How well do first-principles methods describe Er(OH)2Cl (P21/m)?

Volume: calculated: r2SCAN+rVV10 11.34 Å³/atom; vdW-DF-cx 11.36 Å³/atom; PBE 12.07 Å³/atom | measured: 11.92 Å³/atom (140 K, diffraction)